Simulation summary

When Ti₂Hf₂CN₃ [Pmmm, #47] is calculated with r2SCAN, the density is 9.703 g/cm^3, the mean distance to the closest neighbouring atom is 2.189 Å, the lattice parameter a is 3.127 Å, the unit cell dimension b is 4.425 Å, the lattice constant c is 6.268 Å and the mean bond length between the Ti site and its 6 nearest neighbours is 2.214 Å. We ran HSE06 on Ca₃BN₃ [P4/mmm, #123] and found that its V/N is 14.7 A^3/atom. In the lab, it shows a volume of 14.78 Å³/atom (diffraction). When potassium iridium selenide (KIrSe₂) [P3̄m1, #164] is calculated with PBEsol, the bulk modulus B0 is 63 GPa. We ran HSE06 on silver copper bismuth antimonide (Ag₄Cu₄BiSb₃) [P4̄3m, #215] and found that its calculated E_gap is 0.00 eV. When YCd2 [P6/mmm] is calculated with LDA, the wavenumber of the lowest-lying optical phonon at the Brillouin zone centre (negative if imaginary) is 69.47 cm-1. When vanadium rhenium copper arsenide (V₂ReCuAs₂) [Imma, #74] is calculated with HSEsol (remark: doubtful: the cell and its end members may not have kept one structure), the E_mix (ref. VCuAs and VReAs, both P4/nmm) is -75.20 meV per atom. When TeSe₂ [C2, #5] (+1.6% uniaxial strain along [010]) is calculated with r²SCAN+D3(BJ) (remark: without LO-TO splitting), the top zone-centre optical mode is 198 cm-1. When Al₄CO₄ [I4̄, #82] is calculated with G0W0+BSE, the lowest direct exciton binding energy is 0.525 eV, the lowest bright exciton energy is 5.721 eV and the index of refraction n at a wavelength of 589 nm accounting for electron-hole attraction is 1.810. As measured, Al4CO4 (orthorhombic) has a refractive index of 1.985 (at 589 nm, least principal value). We ran HSE06 on K2NiF4-type Ca2SiO4 [I4/mmm] (+2% biaxial strain in the (100) plane, other dimensions held) and found that its calculated direct band gap is 6.890 eV, its strain energy is 10.03 meV per atom and its average in-plane stress (tensile positive) is 7.176 GPa. When tantalum niobium silicide (TaNb₂Si₆) [C222, #21] is calculated with TPSS, the electronic density of states near the Fermi level (within about 0.2 eV) is 0.368 states/eV per atom. We ran Stillinger-Weber (force field) on cadmium mercury zinc selenide (CdHgZn₂Se₄) [P3m1, #156] and found that its V/N is 25.2 A^3/atom. We ran PET-MAD-S 1.6+D3(BJ) (machine-learned potential) on magnesium yttrium telluride (MgY₂Te₄) [R3̄m, #166] and found that its shear modulus (VRH average) is 17.48 GPa, its VRH-averaged elastic modulus E is 43.57 GPa, its elastic modulus C11 is 69.60 GPa, its elastic modulus C12 is 17.00 GPa, its elastic modulus C13 is 13.56 GPa and its elastic modulus C33 is 39.70 GPa. When LaFe2C2 [I4/mmm] is calculated with HSE06, the V/N is 12.2 A^3/atom. We ran PBEsol on intermetallic Ta₃Cu₂Al₃ [P3m1, #156] (remark: without LO-TO splitting) and found that its top zone-centre optical mode is 345 cm-1. When intermetallic MgLaCu₂ [Fm3̄m, #225] (+2.4% biaxial strain in the (111) plane) is calculated with PBEsol, the wavenumber of the lowest-lying optical phonon at the Brillouin zone centre (negative if imaginary) is 51.91 cm-1. When Sn₂SSeTe₂ [P3m1, #156] is calculated with HSE06+D3(BJ), the formation energy is -0.28 eV/atom.